Cs2PbCl4 [C2/m] by HSE06 hybrid DFT => theoretical smallest direct gap 4.493 eV
Ga4Al4P5As3 [Pmm2, No. 25], pressurized to 8 GPa by PBE0 => theoretical band gap 2.57 eV
TaCoSe5 [Cmcm, No. 63], +0.75% strain applied along the [100] axis by rVV10 => volume 21.7 Å³/atom
La2Ag3Al4Ge [P-4m2, No. 115] by r2SCAN meta-GGA => formation energy -0.44 eV/atom
tantalum mononitride (TaN) [P63mc, No. 186] by r2SCAN+rVV10 => density of states within about 0.2 eV of the Fermi level 0.182 states/eV per atom
HgCd4Se5 [I-4, No. 82] by DFT (PBEsol) => volume 28.4 Å³/atom
CaZnCdTeO6 [R3, No. 146] by DFT-LDA => formation energy -1.90 eV/atom
CuAl3P2Se2 [P-4m2, No. 115] by DFT (PBEsol) => volume 20.9 Å³/atom
PbSnO3 [R-3], +4.5% uniaxial strain along [1-100] by r2SCAN meta-GGA (remark: doubtful) => energy relative to the unstrained cell 12.31 meV/atom
AsSbSeTe2 [C2, No. 5], pressurized to 2 GPa by DFT (PBEsol) => longest distance from Se to its first shell of neighbours 2.701 Å, change in volume -6.545 %
cubic perovskite BaNbO3 by DFT-LDA => volume 13.3 Å³/atom; vs experimental value: volume 13.18 Å³/atom (diffraction)
Y4NiGa3 [Imm2, No. 44] by SevenNet-l3i5 (machine-learned potential) (remark: without LO-TO splitting) => highest zone-center phonon frequency 183 cm-1
Ca2Al2S5 [P-3m1, No. 164], at the lattice parameters of Ca2Al2Se5 by PBEsol+D3(BJ) => hole mass (harmonic mean over directions) 0.761 m_e
RaPtCl6 [R-3m, No. 166], biaxially strained by +0.75% in the (0001) plane by MN12-SX => theoretical smallest direct gap 3.328 eV, median energy of the optical transitions 9.419 eV
CuMnO2 [P-1], +1% uniaxial strain along [100] by DFT (PBEsol) => net magnetic moment 0.00 μB/atom
Pb7SnSe8 [Fm-3m, No. 225], biaxially strained by +1% in the (001) plane by HSE06 hybrid DFT => density 7.713 g/cm³, mean distance to the nearest neighbour 3.066 Å, shortest distance from Se to its first shell of neighbours 3.039 Å, longest distance from Se to its first shell of neighbours 3.137 Å, strain normal to the (001) plane -0.203 %
cubic SrHfO3 [Pm-3m], started as Pm-3m by SevenNet-0 (machine-learned potential) => volume 14.2 Å³/atom
N-Nb2O5 [C2/m], +3% biaxial strain in the (100) plane, other dimensions held by r2SCAN meta-GGA => theoretical band gap 2.06 eV; vs experimental value: unstrained Nb2O5 (phase not stated): band gap 3.49 eV
gold trichloride (AuCl3) [P21/c, No. 14] by HSE06+D3 => theoretical band gap 2.60 eV
InPS3Se [P1, No. 1] by rSCAN => theoretical band gap 2.58 eV
orthorhombic germanium monotelluride, pressurized to 4 GPa by r2SCAN+rVV10 => density of states within about 0.4 eV of the Fermi level 0.161 states/eV per atom
GaAl2N3 [Amm2, No. 38] by mBJ => theoretical band gap 3.73 eV; vs experimental value: GaAl2N3 (alloy, P63mc): band gap 4.87 eV (film, optical transmittance and reflectance)
Si2H2Cl4 [P21/c], +1.5% uniaxial strain along [001], other dimensions held by RS-DDH => theoretical band gap 7.49 eV
LiSnCl3 [P1] by DFT (PBEsol) => volume 27.4 Å³/atom